Simulation summary

Crystal  Symmetry  System  Theory  Result  measured
AuAs  Cmcm  -  SOGGA  cell volume per atom 21 A^3/atom  -
zinc-blende CdS  -  +1% equibiaxial strain in (111)  r²SCAN  lattice parameter along the a axis 5.905 Å; density ρ 4.662 g/cm³; ⟨d_NN⟩ 2.553 Å; shortest bond length from S to its first coordination sphere 2.553 Å; largest S–ligand distance in the first coordination shell 2.559 Å; strain component in the direction normal to (111) -0.918 %  unstrained CdS (F-43m): a = 5.832 Å (X-ray diffraction); unstrained CdS (cubic, F-43m): density = 4.82 g/cm³